Computed values

## Hf2Ru (space group P4/mmm), on the lattice of Ta2Ru
optB86b-vdW results
electronic density of states near the Fermi level (within about 0.2 eV): 0.734 states/eV per atom

## SrCoAl6 (space group P4/mmm, #123)
PBEsol+SOC results
electronic density of states near the Fermi level (within about 0.2 eV): 0.416 states/eV per atom

## AgAl4 (space group C2/m, #12), lattice fixed to that of AgZn4
optPBE-vdW results
electronic density of states near the Fermi level (within about 0.2 eV): 0.353 states/eV per atom

## SrNiCu2 (space group R-3m, #166)
r²SCAN results
electronic density of states near the Fermi level (within about 0.2 eV): 0.470 states/eV per atom
Fermi velocity averaged over the Fermi surface: 5.168 10⁵ m/s
free-carrier plasma energy averaged over all directions: 4.761 eV
Drude ħω_p (ab-plane component): 5.422 eV
Drude plasma frequency for light polarized along c: 3.033 eV
⟨ρλ⟩ (orientational average): 14.37 10⁻¹⁶ Ω m²

## VGa (space group Cmcm), on the lattice of TaGa
r²SCAN+rVV10 results
electronic density of states near the Fermi level (within about 0.2 eV): 0.470 states/eV per atom
Fermi velocity averaged over the Fermi surface: 2.407 10⁵ m/s

## Au2HgSnS3Te (space group Cm)
r²SCAN results
electronic density of states near the Fermi level (within about 0.2 eV): 0.060 states/eV per atom

## Ta2GaB (space group R3m, #160)
AM05 results
electronic density of states near the Fermi level (within about 0.2 eV): 0.314 states/eV per atom
Fermi velocity averaged over the Fermi surface: 4.967 10⁵ m/s

## Sr3ZnN (space group Pm-3m)
LDA results
electronic density of states near the Fermi level (within about 0.2 eV): 0.709 states/eV per atom

## Ni2Co3Pd (space group P-6m2, #187), (11-20) in-plane biaxial strain of -1.5%, no out-of-plane cell relaxation
vdW-DF-C09 results
electronic density of states near the Fermi level (within about 0.2 eV): 1.046 states/eV per atom
degree of spin polarisation around EF: -69.68 %
largest single-site spin moment (m_max): 1.731 μ_B

## LaZrZn6 (space group P-6m2, #187)
r²SCAN results
electronic density of states near the Fermi level (within about 0.2 eV): 0.484 states/eV per atom

## CaHgNi4 (space group F-43m, #216)
r²SCAN results
remark: doubtful: the cells may be in different spin or electronic states, so their differences needn't come from the stated change
electronic density of states near the Fermi level (within about 0.2 eV): 0.934 states/eV per atom

## CaZrIr2 (space group P4/mmm), -4.5% biaxial strain in the (001) plane
SOGGA results
remark: doubtful
electronic density of states near the Fermi level (within about 0.2 eV): 0.360 states/eV per atom
Fermi velocity averaged over the Fermi surface: 7.324 10⁵ m/s

## Ti (space group P6/mmm)
AM05 results
electronic density of states near the Fermi level (within about 0.2 eV): 1.007 states/eV per atom
Fermi velocity averaged over the Fermi surface: 2.278 10⁵ m/s

## α-W2C (space group P-3m1, #164)
BEEF-vdW results
electronic density of states near the Fermi level (within about 0.2 eV): 0.498 states/eV per atom
Fermi velocity averaged over the Fermi surface: 6.589 10⁵ m/s

## CaGaN (space group P4/nmm, #129)
GGA-PBEsol results
electronic density of states near the Fermi level (within about 0.2 eV): 0.145 states/eV per atom
shear modulus (VRH average): 53.65 GPa
Hill-averaged Young's modulus: 132.8 GPa
elastic stiffness constant C11: 136.8 GPa
elastic stiffness constant C12: 57.33 GPa
elastic stiffness constant C13: 40.69 GPa

## Zr3AgAl3Si2 (space group P-62m, #189)
r²SCAN results
electronic density of states near the Fermi level (within about 0.2 eV): 0.592 states/eV per atom

## YCuAs (space group P-6m2, #187)
WC results
electronic density of states near the Fermi level (within about 0.2 eV): 0.489 states/eV per atom
Fermi velocity averaged over the Fermi surface: 4.547 10⁵ m/s

## Zr3RuPd2Al3 (space group P-62m, #189)
GGA-PBEsol results
electronic density of states near the Fermi level (within about 0.2 eV): 0.809 states/eV per atom
shear modulus (VRH average): 31.00 GPa
Hill-averaged Young's modulus: 86.91 GPa
elastic stiffness constant C11: 174.6 GPa
elastic stiffness constant C12: 144.9 GPa
elastic stiffness constant C13: 121.5 GPa

## MgTi2Ir (space group Fm-3m, #225)
optB88-vdW results
electronic density of states near the Fermi level (within about 0.2 eV): 1.107 states/eV per atom
Fermi velocity averaged over the Fermi surface: 2.039 10⁵ m/s

## LaTiNiAs2 (space group I-4m2, #119)
r²SCAN results
electronic density of states near the Fermi level (within about 0.2 eV): 0.955 states/eV per atom

## NiIn6 (space group P4/mmm, #123)
HISS+SOC results
electronic density of states near the Fermi level (within about 0.2 eV): 0.362 states/eV per atom

## TaRhIr2 (space group P4/mmm)
GGA-PBEsol results
electronic density of states near the Fermi level (within about 0.2 eV): 0.392 states/eV per atom
Fermi velocity averaged over the Fermi surface: 6.096 10⁵ m/s
shear modulus (VRH average): 207.6 GPa
Hill-averaged Young's modulus: 516.3 GPa
elastic stiffness constant C11: 546.0 GPa
elastic stiffness constant C12: 217.8 GPa

## In3AlSb2As2 (space group R3m, #160)
r²SCAN+SOC results
electronic density of states near the Fermi level (within about 0.2 eV): 0.016 states/eV per atom

## MgCa2Pt2 (space group Immm, #71)
r²SCAN results
electronic density of states near the Fermi level (within about 0.2 eV): 0.391 states/eV per atom
free-carrier plasma energy averaged over all directions: 5.035 eV
⟨ρλ⟩ (orientational average): 14.61 10⁻¹⁶ Ω m²

## MgPdZn2 (space group P4/mmm, #123)
HISS results
electronic density of states near the Fermi level (within about 0.2 eV): 0.240 states/eV per atom
Fermi velocity averaged over the Fermi surface: 12.88 10⁵ m/s

## TiTa2Mo (space group Fm-3m, #225)
BEEF-vdW results
electronic density of states near the Fermi level (within about 0.2 eV): 1.538 states/eV per atom
Fermi velocity averaged over the Fermi surface: 4.308 10⁵ m/s
shear modulus (VRH average): 58.92 GPa
Hill-averaged Young's modulus: 159.9 GPa
elastic stiffness constant C11: 258.8 GPa
elastic stiffness constant C12: 150.7 GPa

## ErPtP (space group F-43m)
r²SCAN results
remark: doubtful: the run may have ended in a false, metastable or unconverged electronic or spin state
electronic density of states near the Fermi level (within about 0.2 eV): 2.556 states/eV per atom
Fermi velocity averaged over the Fermi surface: 0.465 10⁵ m/s
degree of spin polarisation around EF: -96.07 %
largest single-site spin moment (m_max): 2.861 μ_B

## Nb4Co (space group I4/m, #87), lattice fixed to that of Nb4Rh
r²SCAN results
electronic density of states near the Fermi level (within about 0.2 eV): 0.898 states/eV per atom

## V2MoCu (space group P4/mmm, #123)
MS-B86bl results
electronic density of states near the Fermi level (within about 0.2 eV): 1.013 states/eV per atom
Fermi velocity averaged over the Fermi surface: 2.717 10⁵ m/s

## fluorite-type PtIn2, (111)-plane biaxial strain: +2.4%
HSE06 results
electronic density of states near the Fermi level (within about 0.2 eV): 0.336 states/eV per atom
Fermi velocity averaged over the Fermi surface: 12.89 10⁵ m/s
half-trace of the in-plane stress tensor (compression negative): 3.659 GPa

## MgSnTe2 (space group R-3m, #166)
GGA-PBEsol results
electronic density of states near the Fermi level (within about 0.2 eV): 0.057 states/eV per atom
shear modulus (VRH average): 24.57 GPa
Hill-averaged Young's modulus: 62.92 GPa
elastic stiffness constant C11: 79.14 GPa
elastic stiffness constant C12: 28.12 GPa
elastic stiffness constant C13: 36.36 GPa

## Co4N (space group Pm-3m, #221), -1% [111] uniaxial strain
GGA-PBEsol results
electronic density of states near the Fermi level (within about 0.2 eV): 1.321 states/eV per atom
degree of spin polarisation around EF: -78.66 %
largest single-site spin moment (m_max): 1.925 μ_B
E_strain: 0.740 meV/atom
tension-positive uniaxial stress: -2.461 GPa
experiment: Co4N (Pm-3m): ordered moment = 1.75 μB (film, for Co, 17 K, polarised neutron reflectivity at 0.5 T)